Computed values

Compound; Space group; Case; Method; Remark; Result; observed
ScTiC2; No. 166; -; LAK; -; theoretical electronic band gap 0.00 eV; -
Al2TeSe; R3m; -; PET-OMat-S+D3(BJ) (machine-learned potential); -; ΔHf -0.44 eV per atom; -
InSbSeTe2; -; sheet; DFT (r2SCAN); -; theoretical lowest direct band-gap energy E_dir 0.957 eV; -
SrFe2P2; No. 139; -; DFT (PBEsol); -; ρλ product along [001] 19.30 10⁻¹⁶ Ω m²; -
ordered Ta0.5Nb0.5O2; No. 65; at 9 GPa; DFT (PBE); -; D(E) averaged from about 0.2 eV below to about 0.2 eV above EF 0.483 states/eV per atom; -
SmLa; No. 166; -; SevenNet-0 (machine-learned potential); -; ΔHf 0.01 eV per atom; -
rutile (titanium dioxide); -; -; revTPSS; -; hole effective mass (harmonic mean over directions) 2.646 m0; TiO2 (anatase, I41/amd): hole mass = 0.8 m_e (298 K)
Fe2Ni; No. 69; -; DFT (PBE); -; "D(E) averaged from about 0.4 eV below to about 0.4 eV above EF 0.866 states/eV per atom; degree of spin polarisation around EF -27.96 %; maximum atom-resolved spin moment 2.524 Bohr magnetons"; -
Zn2Hg2Se3Te; No. 6; -1.2% uniaxial deformation along [100]; DFT (PBEsol); -; cell volume per atom 26.7 Å3/atom; -
Fe3CoPt4Ni4; No. 25; -; DFT (r2SCAN); -; total magnetic moment per atom 1.35 μB/atom; -
rhombohedral bismuth; No. 166; -; SevenNet-l3i5 (machine-learned potential); -; cell volume per atom 36.9 Å3/atom; volume = 35.39 Å³/atom (diffraction)
Ba2HfRuO6; No. 123; -0.8% (001) biaxial strain; DFT (LDA); not the ground state; total magnetic moment per atom 0.01 μB/atom; -
Pt2Ni2GeSi3; No. 6; +1.6% (100) biaxial strain; DFT (PBE); -; "cell parameter a 5.307 angstrom; b 3.588 angstrom; cell parameter along the c axis 6.076 angstrom; density 9.536 g/cm3; average nearest-neighbor distance ⟨dNN⟩ 2.381 angstrom; minimum first-shell distance around Ni 2.326 angstrom"; -
AuScF4; No. 166; -; revPBE; -; cell volume per atom 14.6 Å3/atom; -
water; No. 102; +1.2% uniaxial deformation along [001]; GLLB-SC; doubtful; hole effective mass (harmonic mean over directions) 3.172 m0; -
Nb2PtNiSi2; No. 11; -; DFT (PBE); doubtful: it includes the strain energy of another functional's geometry; ΔHf -0.75 eV per atom; -
C14 Laves phase NbFe2; P63/mmc; -1% biaxial strain in the (0001) plane; PET-OMat-S (machine-learned potential); -; cell volume per atom 12.9 Å3/atom; -
Al4NPAs2; No. 82; -; PBE+D4; -; hole effective mass (harmonic mean over directions) 1.051 m0; -
Pd5CdAs; No. 123; -2.25% uniaxial deformation along [001]; DFT (r2SCAN); -; cell volume per atom 16.1 Å3/atom; -
strontium titanate; No. 38; in the BaTiO3 lattice; DFT (PBE); -; theoretical electronic band gap 2.43 eV; unstrained SrTiO3 (cubic perovskite): band gap = 3.3 eV (stated as direct at zone centre)
TiMo; No. 65; -1.6% uniaxial deformation along [010]; DFT (PBE); -; "maximum distance from Mo to its first-shell neighbors 3.193 angstrom; mean strain normal to the load axis 0.614 %"; -
zincblende gallium nitride; -; +1.5% uniaxial deformation along [111]; HSE06@PBE; -; theoretical lowest direct band-gap energy E_dir 2.628 eV; unstrained GaN (zincblende, F-43m): band gap = 3.3 eV (0 K, direct)
titanium orthosilicate; No. 51; +1.5% (001) biaxial strain; vdW-DF-cx; -; "strain energy 2.290 meV atom⁻¹; average in-plane stress (tensile positive) 1.202 GPa"; -
TiFe3Co2; Cmmm; -; PET-OMat-S (machine-learned potential); without LO-TO splitting; highest-frequency Γ mode without LO–TO splitting 288 cm^-1; -
PrBi2O4I; No. 123; at 16 GPa; PBE+U; -; total magnetic moment per atom 0.25 μB/atom; -
Ag3Sb; P-6m2; -; DFT (PBEsol); -; "D(E) averaged from about 0.2 eV below to about 0.2 eV above EF 0.342 states/eV per atom; Fermi-surface average of vF 9.815 10⁵ m/s; total energy with respect to the Pmmn structure 122.7 meV atom⁻¹"; -
GaAlB2N4; No. 156; +0.75% (0001) biaxial strain; MACE-MPA-0 (machine-learned potential); -; cell volume per atom 8.5 Å3/atom; -
Ni3Pd; No. 194; -; SCAN; -; "D(E) averaged from about 0.2 eV below to about 0.2 eV above EF 0.769 states/eV per atom; degree of spin polarisation around EF -63.83 %; maximum atom-resolved spin moment 0.952 Bohr magnetons"; -
Na2TaNbO6; No. 146; -; r2SCAN+rVV10; -; electron band mass 0.80 m0; -
TiMoSi4; No. 38; -; RPBE; -; D(E) averaged from about 0.2 eV below to about 0.2 eV above EF 0.586 states/eV per atom; -
molybdenum ditelluride; -; two-dimensional crystal; HSE06@PBE; -; ionization potential 4.92 eV; -
Mo2CrN3; No. 36; -; DFT (LDA); -; theoretical electronic band gap 0.00 eV; -